Computed values

Formula, Space group, System, Functional, Volume [Å³ per atom], experiment
ScGa3Al2N6, #156, -, DFT (PBE), 11.9, -
Li8TiO6, #148, -, DFT (PBEsol), 8.2, -
Ga4SbAs3, #215, +3% uniaxial strain along [110], PET-OMAD-S (machine-learned potential), 24.5, -
BAl3As4, Amm2, Amm2 order, GFN1-xTB (tight binding), 19.5, -
Hf2TaNbC4, #12, +3% biaxial strain in the (001) plane, DFT (PBEsol), 12.1, -
BaSrZr2O6, #6, -, DFT (PBE), 14.8, -
AlB2-type ScB2, -, at 12 GPa, DFT (PBEsol), 9.3, ScB2 (P6/mmm) at ambient pressure: volume = 10.08 Å³/atom (diffraction)
Y2Re4SiGeC2, #38, -, SevenNet-0 (machine-learned potential), 16.0, -
trigonal Te, -, -1% biaxial strain in the (0001) plane, DFT (PBEsol), 31.4, unstrained Te (P3121): volume = 33.99 Å³/atom (diffraction)
GaN, P63/mmc, -, WC, 9.9, GaN (P63mc): volume = 11.52 Å³/atom (diffraction)
Al2PAs, #160, -, DFT (PBEsol), 21.7, -
Si3GeO8, #148, -, DFT (PBE), 8.0, -
ZrIr2, Fd-3m, -, PET-OMAD-S (machine-learned potential), 16.5, volume = 16.61 Å³/atom (diffraction)
Ba2Ag2CS, P-6m2, -, DFT (PBEsol), 23.1, -
Pt4GeSi3, #26, -, DFT (r2SCAN), 15.4, -
K4Cl3Br, #166, +3% biaxial strain in the (0001) plane, DFT (PBEsol), 32.4, -
Se, Pmma, -, PET-OMAD-S (machine-learned potential), 21.8, Se (P21/c): volume = 30.13 Å³/atom (diffraction)
WIrO6, #123, +2.4% uniaxial strain along [001], DFT (r2SCAN), 13.8, -
Sn3S2Se, #164, -, DFT (PBE), 26.4, -
PtSTe, #156, -, r2SCAN+rVV10, 21.0, -
B2 MgAu, #221, +3% biaxial strain in the (111) plane, DFT (PBE), 18.8, unstrained MgAu (Pm-3m): volume = 17.31 Å³/atom (diffraction)
MgCd2SeTe2, #8, +1.5% uniaxial strain along [010], DFT (PBE), 33.8, -
AlCu, #2, -2% uniaxial strain along [001], DFT (PBE), 14.0, unstrained AlCu (C2/m): volume = 14.03 Å³/atom (diffraction)
CoAl, #198, -, PET-OMat-S (machine-learned potential), 12.1, -